C15 Pt<sub>2</sub>Nd / MS-B86bl / total magnetic moment per atom 1.12 μB/atom; vs experimental value: saturation moment per atom = 0.703 μB
K2CaZrS4 (P2/m) / PET-OMat-S (machine-learned potential) / heat of formation -1.65 eV atom⁻¹
monoclinic InSc<sub>2</sub>N<sub>3</sub> (No. 11) / WC (remark: doubtful: it includes the strain energy of another functional's geometry) / heat of formation -1.53 eV atom⁻¹
orthorhombic Ge<sub>2</sub>Sn<sub>4</sub>SiC (No. 38) / LDA / V/N 23.7 A^3/atom
Zn5NiO6 (C2/m) / r2SCAN / total magnetic moment per atom 0.17 μB/atom
tetragonal Pt<sub>4</sub>RuFe<sub>3</sub> (No. 139) / r2SCAN (remark: not the ground state) / electronic DOS in a window of about ±0.4 eV centered on the Fermi energy 0.600 states/eV per atom / spin polarization near the Fermi level -7.86 % / G<sub>H</sub> 111.5 GPa / Young's modulus (Voigt–Reuss–Hill average) 288.7 GPa / highest Γ-point phonon frequency of the simulation cell 239.0 cm⁻¹ / largest on-site spin moment 3.317 μB
Ta2CB (P-6m2) / PBEsol / basal-plane ρλ 27.75 10⁻¹⁶ Ω m² / ρ × λ parallel to the c axis 10.16 10⁻¹⁶ Ω m²
tetragonal Hf<sub>2</sub>CuAs<sub>3</sub> (No. 115) / rev-vdW-DF2 (remark: without LO-TO splitting) / highest phonon wavenumber at q = 0 (without LO–TO splitting) 214 cm⁻¹
monoclinic ordered SnS<sub>0.25</sub>Se<sub>0.5</sub>Te<sub>0.25</sub> (No. 10), using the Pb<sub>4</sub>SSe<sub>2</sub>Te cell parameters / r2SCAN / min. optical phonon freq. at Γ (imag. as negative) -117.1 cm⁻¹
trigonal Sn<sub>3</sub>ZrS<sub>4</sub>Se<sub>4</sub> (No. 156) / HSE06+D3(BJ) / calculated band gap 1.10 eV
cubic FeAlSr<sub>6</sub>O<sub>2</sub> (No. 225), -1.5% [111] uniaxial strain / WC / total magnetic moment per atom 0.19 μB/atom
monoclinic Y<sub>6</sub>Ge<sub>3</sub>Se<sub>2</sub>S (No. 12) / SOGGA / V/N 23.2 A^3/atom
alpha-Li<sub>2</sub>O, +1.5% [001] uniaxial strain / BEEF-vdW / V/N 8.4 A^3/atom; vs experimental value: unstrained Li2O (Fm-3m): volume = 8.26 Å³/atom (diffraction)
SbSeI (P63mc) / LDA / V/N 30.6 A^3/atom; vs experimental value: SbSeI (Pnma): volume = 31.15 Å³/atom (diffraction)
TaZnGaAl (I-4m2) / r2SCAN / cell length a 3.761 angstrom / lattice constant c 8.699 angstrom / density ρ 9.257 g/cm3 / mean nearest-neighbour distance 2.660 angstrom
monoclinic ordered In<sub>0.5</sub>Al<sub>0.5</sub>S<sub>0.5</sub>Te<sub>0.5</sub> (No. 6), +0.5% (001) biaxial strain / r2SCAN0 / calculated smallest valence-to-conduction band gap at the same k-point 2.777 eV